Calculated properties

| Compound | Space group | System | Theory | Remark | Result | observed |
|---|---|---|---|---|---|---|
| Sn$_{3}$Si$_{4}$C$_{5}$Ge$_{2}$ | #8 | - | PW91 | doubtful: it includes the strain energy of another functional's geometry | heat of formation 0.43 eV atom⁻¹ | - |
| NbTiBa$_{2}$O$_{6}$ | #123 | uniaxial ε_[100] = +2%, ε$_{⊥}$ = 0 | SevenNet-0 (machine-learned potential) | - | strain energy 4.360 meV/atom; uniaxial stress (tension positive) 4.891 GPa | - |
| ordered Cd$_{0.4}$Zn$_{0.6}$O | #119 | - | PBE | doubtful: it includes the strain energy of another functional's geometry | heat of formation -1.21 eV atom⁻¹ | - |
| ordered AlSb$_{0.25}$As$_{0.75}$ | #215 | - | r2SCAN | - | orientationally averaged effective hole mass (harmonic average) 0.226 mₑ | - |
| YN | P4/nmm | - | WC | - | volume 15.1 Å^3/atom | YN (Fm-3m): volume = 14.50 Å³/atom (diffraction) |
| SnSiS2Se2 | C2 | +3% biaxial strain in the (001) plane | PBEsol | - | strain energy 5.179 meV/atom; average in-plane stress (σ$_{xx}$ + σ$_{yy}$)/2 (tensile > 0) 1.020 GPa | - |
| La2AlInGeSi | Imm2 | -0.75% uniaxial strain along [100] | PET-OMat-S (machine-learned potential) | - | volume 24.6 Å^3/atom | - |
| AgCu5Sn2 | Pmm2 | - | PBEsol | - | near-Fermi-level density of states (DOS, window half-width ≈ 0.2 eV) 0.249 states/eV per atom | - |
| WRuO$_{5}$ | #38 | (100) biaxial strain, ε$_{∥}$ = +1.5%, ε$_{⊥}$ = 0 | r2SCAN | - | total DOS at the Fermi energy 0.218 states/eV per atom | - |
| CoRh | #166 | -3% (0001) biaxial strain | PBE | - | lattice parameter a 2.562 Å; lattice parameter c 12.92 Å; theoretical density 10.98 g/cm^3; average nearest-neighbor distance 2.562 Å; shortest Rh–neighbor distance in the first coordination shell 2.562 Å; longest Rh–neighbour distance in the first coordination sphere 2.612 Å | - |
| SnCdGe$_{2}$O$_{4}$ | #107 | lattice parameters set to MgSnGe$_{2}$O$_{4}$ values | rev-vdW-DF2 | - | average nearest-neighbor distance 2.095 Å; average Cd-site bond length (4 nearest neighbors) 2.237 Å | - |
| EuIn2As2 | P63/mmc | +2% uniaxial strain along [1-100] | PBEsol | - | lattice parameter a 4.269 Å; lattice parameter c 17.39 Å; theoretical density 6.513 g/cm^3; average nearest-neighbor distance 2.772 Å; shortest As–neighbor distance in the first coordination shell 2.708 Å; longest As–neighbour distance in the first coordination sphere 3.046 Å | unstrained EuIn2As2 (hexagonal, P63/mmc): a = 4.205, c = 17.887 Å, density = 6.438 g/cm³ (single crystal, 90 K, calculated from X-ray cell) |